Formula	Space group	System	Theory	Remark	Result	measured
Ag2Au5Ni	No. 139	-	r2SCAN+rVV10	without LO-TO splitting	top zone-centre optical mode 169 1/cm	-
ordered Mo3Sn0.5Si0.5	No. 123	-	hybrid DFT (HSE06)	-	formation energy 0.13 eV per atom	-
CoHfGe	No. 62	+1.5% biaxial strain in the (010) plane	DFT (r2SCAN)	-	electronic density of states near the Fermi level (within about 0.4 eV) 0.649 states/eV per atom; E(ε) − E(0) 5.484 meV atom⁻¹; average in-plane stress (tensile positive) 3.990 GPa	-
Cu6Ni5Mn	No. 71	-	DFT-PBEsol	-	polycrystalline longitudinal sound velocity 5.535 km/s; S-wave velocity of the polycrystalline material 2.756 km/s; θD^el 414.1 K	-
PtPd2Y3Li3Si3	No. 44	-	DFT (r2SCAN)	-	density 6.489 g/cm^3; average nearest-neighbour interatomic distance 2.761 Å; lattice parameter along the a axis 4.542 Å; lattice constant b 13.65 Å; lattice parameter c 6.434 Å; ⟨d⟩ from the Y site to its 8 NNs 2.785 Å	-
Al2Ru	No. 62	-	DFT (r2SCAN)	-	incompressibility 178 GPa	-
CoHf4Zr	No. 123	-	LDA (VWN)	-	electronic density of states near the Fermi level (within about 0.2 eV) 1.085 states/eV per atom	-
CoFe3Nb2	No. 194	at 4 GPa	DFT-PBEsol	-	electronic density of states near the Fermi level (within about 0.4 eV) 1.291 states/eV per atom; spin polarization near the Fermi level 8.01 %; maximum atom-resolved spin moment 0.892 Bohr magnetons; MAE per atom (> 0 for easy axis) 0.015 meV atom⁻¹; magnetocrystalline anisotropy constant K (K > 0 for an easy axis) 0.199 MJ/m³; orbital magnetic moment of the most magnetic element 0.022 Bohr magnetons	-
UO2Br	Cmcm	+1.6% uniaxial strain along [100]	HSE06+D3(BJ)	-	volume 20.3 Å3/atom	unstrained UO2Br (Cmcm): volume 20.63 Å³/atom (diffraction)
Ti3Si5C8	No. 156	-	DFT (r2SCAN)	-	effective mass of electrons 0.53 m_0	-
SnCu4Mn	No. 160	-	DFT-PBEsol	-	total magnetic moment per atom 0.00 Bohr magnetons per atom	-
Zr2InN	P63/mmc	-0.5% uniaxial strain along [0001]	DFT-PBEsol	-	volume 17.0 Å3/atom	-
SnVW2Se8	No. 156	on the lattice of W2VSnS8	DFT (LDA)	-	electronic density of states near the Fermi level (within about 0.4 eV) 0.469 states/eV per atom	-
Mo5NbTa6	No. 71	-	DFT (r2SCAN)	-	incompressibility 229 GPa	-
Ga5In3Se5S3	No. 156	-	r2SCAN+D4	-	hole conductivity effective mass (directional harmonic mean) 0.384 m_0	-
C11H17NO3	No. 1	-	r2SCAN+D4	doubtful	effective mass of electrons 4.47 m_0	-
Sc2MnAgC	P4/mmm	-	DFT-PBEsol	-	total magnetic moment per atom 0.00 Bohr magnetons per atom	-
FeAcLiH6	No. 156	-0.5% uniaxial strain along [0001]	hybrid DFT (HSE06)	-	volume 9.8 Å3/atom	-
Zn4Li6Sr	No. 187	on the lattice of SrMg6Zn4	MACE-MPA-0 (machine-learned potential)	-	Voigt–Reuss–Hill shear modulus 9.41 GPa; polycrystalline Young's modulus (Hill) 23.24 GPa; elastic constant C11 25.95 GPa; elastic constant C12 9.41 GPa; elastic constant C13 8.78 GPa; elastic constant C33 25.81 GPa	-
MoNiSb2	No. 194	-	hybrid DFT (HSE06)	-	elastic constant C33 230.6 GPa; elastic constant C44 123.9 GPa; VRH Poisson's ratio 0.286; polycrystalline longitudinal sound velocity 5.178 km/s; S-wave velocity of the polycrystalline material 2.835 km/s; θD^el 357.4 K	-
Li2V2SeTe3	P3m1	at 4 GPa	CHGNet 0.3.0 (machine-learned potential)	-	volume 19.7 Å3/atom	-
NaLaRu2O6	P4/mmm	-	SCAN	-	electronic density of states near the Fermi level (within about 0.2 eV) 0.180 states/eV per atom; spin polarization near the Fermi level -91.95 %; maximum atom-resolved spin moment 1.371 Bohr magnetons	-
GaNb2C MAX phase	No. 194	+1% uniaxial strain along [0001]	DFT-PBEsol	-	volume 14.2 Å3/atom	-
Pb2Co4MnTi	No. 129	-	DFT (LDA)	-	calculated energy gap 0.00 eV	-
wurtzite-derived Mg2PN3	-	-2.4% uniaxial strain along [010]	hybrid DFT (HSE06)	-	lattice parameter along the a axis 9.755 Å; lattice constant b 5.506 Å; lattice parameter c 4.743 Å; density 3.171 g/cm^3; average nearest-neighbour interatomic distance 1.766 Å; shortest bond length from P to its first coordination sphere 1.607 Å	Mg2PN3 (Cmc21): a = 9.705 Å (powder X-ray diffraction, on the paper's own axes)
MgP4O8	No. 2	-	DFT-PBEsol	doubtful	effective mass of electrons 3.49 m_0	-
AlSb	R-3m	at 4 GPa	DFT (r2SCAN)	-	volumetric change -5.772 %	-
InNa3Cl6	No. 148	-	DD-RSH-CAM	-	calculated energy gap 7.23 eV	-
Nb4P5	No. 87	-	PET-OMat-S (machine-learned potential)	-	volume 17.2 Å3/atom	-
HfSrBaS4	No. 65	+1% biaxial strain in the (001) plane, other dimensions held	hybrid DFT (HSE06)	doubtful	hole conductivity effective mass (directional harmonic mean) 0.838 m_0	-
Cr4Ta5	No. 139	-3% biaxial strain in the (110) plane	DFT-PBEsol	-	electronic density of states near the Fermi level (within about 0.2 eV) 0.785 states/eV per atom; E(ε) − E(0) 28.75 meV atom⁻¹; average in-plane stress (tensile positive) -10.95 GPa	-
Ni2SiO4 spinel	-	-	hybrid DFT (HSE06)	-	hole conductivity effective mass (directional harmonic mean) 1.153 m_0; maximum atom-resolved spin moment 1.714 Bohr magnetons	Ni2SiO4 (Pnma): ordered moment 2.03 μB (for Ni, 2 K, neutron powder diffraction)